{"formula": "rhombohedral MoBi15Lu16O48", "sg": "R3", "xc": "r2SCAN meta-GGA", "computed band-gap energy [eV]": 1.97}
{"formula": "Cu2HgSiS4", "sg": "Pmn21", "case": "(010) surface", "xc": "r2SCAN meta-GGA", "IP [eV]": 5.29}
{"formula": "triclinic Pb7Rb24GeF48", "sg": "P1", "xc": "HSE06 hybrid DFT", "computed band-gap energy [eV]": 2.10}
{"formula": "Mg2PN3", "sg": "Cmc21", "xc": "r²SCAN+rVV10", "cell volume per atom [Å³ per atom]": 10.7, "measured": "volume 10.87 Å³/atom (diffraction)"}
{"formula": "johannsenite (MnCaSi2O6)", "xc": "r²SCAN+U", "modulus of elasticity in shear [GPa]": 58, "Young's modulus [GPa]": 147}
{"formula": "Zn2Sn2Sb3P", "sg": "C2", "xc": "HSE06 hybrid DFT", "total magnetic moment per atom [μB per atom]": 0.00}
{"formula": "orthorhombic Sc2TeS2", "sg": "Immm", "xc": "HSE06 with spin-orbit coupling", "offset of the lowest direct bandgap above the fundamental bandgap (HSE06 hybrid functional with spin–orbit interaction) [eV]": 0.61, "HSE06 band gap reduction due to spin-orbit coupling [eV]": 0.09}
{"formula": "(010) monoclinic IrCs4O4 surface", "sg": "C2/m", "xc": "HSE06, as a correction to r²SCAN+rVV10", "ionization energy I from DFT-HSE06 [eV]": 4.22, "depth of the HSE06 conduction band minimum below the vacuum level [eV]": 1.93}
{"formula": "orthorhombic Ti2Si3", "sg": "Fmmm", "xc": "r2SCAN meta-GGA", "cell volume per atom [Å³ per atom]": 14.6}
{"formula": "h-boron nitride", "xc": "r²SCAN+D4", "mass density [g/cm3]": 2.31, "E_hull (compound itself excluded from the hull) [meV/atom]": -1227, "measured": "density 2.27 g/cm³ (h-BN)"}
{"formula": "monoclinic GeSeS", "sg": "P21/c", "xc": "HSE06+D3", "computed band-gap energy [eV]": 2.50}
{"formula": "Zr4C3O", "sg": "Cmmm", "xc": "r2SCAN meta-GGA", "mass density [g/cm3]": 6.74, "E_hull (compound itself excluded from the hull) [meV/atom]": 6, "energy of cohesion [eV per atom]": 7.57, "density of states at the Fermi level [per eV per atom]": 0.22}
{"formula": "orthorhombic BiRhSm", "sg": "Pnma", "xc": "r2SCAN meta-GGA", "mass density [g/cm3]": 11.06, "E_hull (compound itself excluded from the hull) [meV/atom]": 18, "density of states at the Fermi level [per eV per atom]": 0.55}
{"formula": "(100) Heusler GaMnCo2 surface", "xc": "r2SCAN meta-GGA", "surface energy [J m-2]": 2.04}
{"formula": "Y31MoAg32", "sg": "Im-3m", "xc": "r2SCAN meta-GGA", "formation energy per atom [eV per atom]": -0.28}
{"formula": "triclinic SnCdGeAsP", "sg": "P1", "xc": "r²SCAN+rVV10", "elongation of the equilibrium crystal habit": 1.04, "degree of flatness of the equilibrium particle shape": 1.106, "percentage area of the main crystallographic form in the equilibrium habit [%]": 19, "area-averaged γ of the equilibrium crystal shape (ECS) [J m-2]": 0.72, "5 nm particle formation energy [eV per atom]": 0.081, "Wulff crystal sphericity": 0.93}
{"formula": "cubic Cr3Nb3N", "sg": "Fd-3m", "xc": "r²SCAN+rVV10", "modulus of elasticity in shear [GPa]": 121, "Young's modulus [GPa]": 309}
{"formula": "orthorhombic Ir2Y5Te2", "sg": "Cmce", "xc": "r2SCAN meta-GGA", "formation energy per atom [eV per atom]": -1.19}
{"formula": "(001) α-Al2BaGe2 surface", "xc": "r2SCAN meta-GGA", "adsorption energy of intact NH3 (r²SCAN) [eV]": -0.68}
{"formula": "tetragonal AlInBaTe4", "sg": "P4/nbm", "xc": "r2SCAN meta-GGA", "total magnetic moment per atom [μB per atom]": 0.00}
{"formula": "tetragonal Ir4Fe5", "sg": "I4/mmm", "xc": "r2SCAN meta-GGA", "largest local moment [μ_B]": 3.11, "magnetisation μ0M [T]": 0.00, "magnitude of the spin polarization at the Fermi level [%]": 0.00, "ferromagnetic stabilization energy relative to the lowest competing magnetic order [meV per magnetic atom]": -34}
{"formula": "cubic Fe17Mn12", "sg": "I-43m", "xc": "r2SCAN meta-GGA", "computed band-gap energy [eV]": 0.00}
{"formula": "orthorhombic Sr2RbAs5", "sg": "Cmc21", "xc": "r²SCAN+rVV10", "formation energy per atom [eV per atom]": -0.84}
{"formula": "orthorhombic AuAg2Gd", "sg": "Pmmn", "xc": "r2SCAN meta-GGA", "cell volume per atom [Å³ per atom]": 20.3}